Simulation summary

compound	symmetry	case	functional	result	expt.
BaGeSi	P213	-	SevenNet-0 (machine-learned potential)	formation energy -0.45 eV atom⁻¹	-
C₂SiTi	P6₃mc	under +3.6% shear between [0001] and [112̄0]	DFT-HSE06	calculated band-gap energy 1.87 eV	-
thallium manganese fluoride (TlMnF₃)	Pm3̄m	-	WC	highest spin magnetic moment among all atomic sites 4.309 μ_B	ordered moment = 4.9 μB (for Mn, neutron powder diffraction)
Eu2MgZnAl6	C222	-1.5% biaxial strain in the (100) plane	DFT-r2SCAN	cell volume per atom 20.9 A^3/atom	-